| Formula | Space group | Theory | Cell volume per atom [Å^3/atom] | experiment |
|---|---|---|---|---|
| lithium uranate | #55 | r2SCAN meta-GGA | 11.7 | Li2UO4 (Pnma): volume = 11.73 Å³/atom (diffraction) |